{"formula": "AlN", "xc": "r2SCAN+D4", "remark": "without LO-TO splitting", "highest phonon wavenumber at q = 0 (without LO–TO splitting) [1/cm]": 747, "experiment": "AlN (F-43m): highest zone-centre phonon 646 cm⁻¹ (film, infrared spectroscopic ellipsometry)"}